DFT results

GGA-PBE gives Sc8InGaAl2N12 [P-1, No. 2] (-3% (001) biaxial strain) (remark: doubtful) an average high-frequency dielectric constant of 9.478 and a directionally averaged long-wavelength refractive index of 3.079.

GGA-PBEsol gives a sheet of LaBr2 (+1% biaxial strain in its plane) a N(E) within ~0.2 eV of E_F of 1.516 states/eV per atom.

rigid-ion Morse (force field) gives rhombohedral BaTiO3 (-1.5% (0001) biaxial strain) (remark: doubtful) a cell volume per atom of 12.5 Å^3/atom. Experiment gives unstrained BaTiO3 (R3m) a volume of 12.83 Å³/atom (diffraction).

GGA-PBE gives HfSi5C4Ge2 [Pmm2, No. 25] (-1.6% (100) biaxial strain) a N(E) within ~0.4 eV of E_F of 0.182 states/eV per atom and an average in-plane normal stress (+ tensile, − compressive) of -4.393 GPa.

PET-OMat-S (machine-learned potential) gives Au3Sn [Pm-3m] an E_f of -0.02 eV atom⁻¹.

PET-OMat-S (machine-learned potential) predicts that Bi2RuAlO6 [R-3] (remark: without LO-TO splitting) has an ω_max(Γ) of 651 cm-1.

GGA-PBE gives Ta3Ti2WN6 [P3] (-1.2% biaxial strain in the (0001) plane) a N(E) within ~0.4 eV of E_F of 0.143 states/eV per atom, a strain energy per atom of 6.872 meV/atom and an average in-plane normal stress (+ tensile, − compressive) of -8.252 GPa.

EAM (force field) predicts that Co5Pd [P-3m1, No. 164] has a lowest zone-center optical phonon frequency (negative if imaginary) of 32.72 cm-1.

optB86b-vdW gives VWGe2Si2 [P4/mmm] a cell volume per atom of 14.1 Å^3/atom.

GGA-PBEsol predicts that InTaO4 [Cmmm] has a calculated energy gap of 2.34 eV.

PBE+D3(BJ) predicts that CaCdZn [Ima2, No. 46] has a N(E) within ~0.2 eV of E_F of 0.570 states/eV per atom.

PBE+D3(BJ) gives SnZnO2 [P4mm, No. 99] a directional harmonic mean hole mass ⟨1/m_h*⟩⁻¹ of 1.059 m₀.

GGA-PBE gives HfZrCuP [P21/m, No. 11] an average of the 2 shortest interatomic distances from the Cu site of 2.354 Å.

PET-OMAD-S (machine-learned potential) gives MgZn5Se6 [Pmm2, No. 25] a bulk modulus of 59 GPa.

GGA-PBE gives ZrSi3O8 [P2/m, No. 10] an average of the 6 shortest interatomic distances from the Zr site of 2.067 Å.

GGA-PBE predicts that Au2Ni3Sn2 [C2/m, No. 12] has a N(E) within ~0.2 eV of E_F of 0.675 states/eV per atom.

r²SCAN gives Nb2O5 [Pbam, No. 55] a unit-cell parameter a of 5.493 Å, a cell length b of 12.36 Å, a length of lattice vector c of 3.546 Å, a density ρ of 3.666 g cm⁻³ and a mean distance to the closest neighbouring atom of 1.847 Å. In experiments on Nb2O5 (phase not stated), the density is 4.6 g/cm³ (given as specific gravity).

r²SCAN predicts that NaMgAs [P4/nmm] (-1.5% uniaxial strain along [100]) (remark: without LO-TO splitting) has an ω_max(Γ) of 320 cm-1.

GGA-PBE predicts that Hf2GeO6 [Immm, No. 71] (lattice parameters set to Hf2ZrO6 values) has a mean distance to the closest neighbouring atom of 2.177 Å and an average of the 8 shortest interatomic distances from the Ge site of 2.170 Å.

GW (G0W0@PBE) gives Na2AuP [Cmcm, No. 63] ([001] axis strained uniaxially by +1%) a calculated E_g^dir of 0.582 eV.

GGA-PBEsol gives Hf2MoN3 [I4/mmm, No. 139] an E_f of -1.44 eV atom⁻¹.

GGA-PBEsol gives ordered Zr0.5Hf0.5O2 [I-4m2, No. 119] (remark: without LO-TO splitting) an ω_max(Γ) of 639 cm-1.

MACE-MPA-0 (machine-learned potential) predicts that CuAlO2 [P4mm, No. 99] has a lowest zone-center optical phonon frequency (negative if imaginary) of -262.5 cm-1.

GGA-PBEsol gives TiAl [P-6m2, No. 187] a lowest zone-center optical phonon frequency (negative if imaginary) of 182.6 cm-1.

GGA-PBEsol gives C15 ZrV2 a lowest zone-center optical phonon frequency (negative if imaginary) of 127.5 cm-1.

GGA-PBEsol predicts that Ba2SrO3 [P-3m1, No. 164] (under 1 GPa) has a cell volume per atom of 19.3 Å^3/atom.

MACE-MPA-0 (machine-learned potential) predicts that GaAlO3 [R-3, No. 148] (remark: without LO-TO splitting) has an ω_max(Γ) of 689 cm-1.

r²SCAN gives L12 TiAl3 [Pm-3m] a polycrystalline Poisson's ratio ν (Hill average) of 0.223, a polycrystalline P-wave velocity of 7.993 km/s, a transverse sound velocity v_t of the polycrystalline aggregate of 4.775 km/s and a Debye temperature from elastic constants of 631.6 K. When TiAl3 (I4/mmm) is measured, the Poisson's ratio is 0.196 (ultrasonic pulse echo) and the Debye temperature is 681 K (single crystal, 295 K, from elastic constants, ultrasonic velocities).

GGA-PBE gives Co2PtPd [P4mm, No. 99] (-1.2% (110) biaxial strain) a unit-cell parameter a of 2.680 Å, a length of lattice vector c of 22.19 Å, a density ρ of 13.11 g cm⁻³, a mean distance to the closest neighbouring atom of 2.627 Å, a minimum distance from Pd to its nearest neighbors of 2.623 Å and a longest center-to-vertex distance in the Pd coordination polyhedron of 2.680 Å.

PET-OMAD-S (machine-learned potential) gives Li2AgAl [F-43m] a polycrystalline P-wave velocity of 4.644 km/s, a transverse sound velocity v_t of the polycrystalline aggregate of 2.555 km/s and a Debye temperature from elastic constants of 342.8 K.

GGA-PBEsol gives InCrV2O8 [C2/m, No. 12] a calculated energy gap of 1.00 eV.

r²SCAN predicts that Ba2InNbO6 [P4/mmm, No. 123] (+3% (001) biaxial strain) has a directional harmonic mean hole mass ⟨1/m_h*⟩⁻¹ of 0.685 m₀.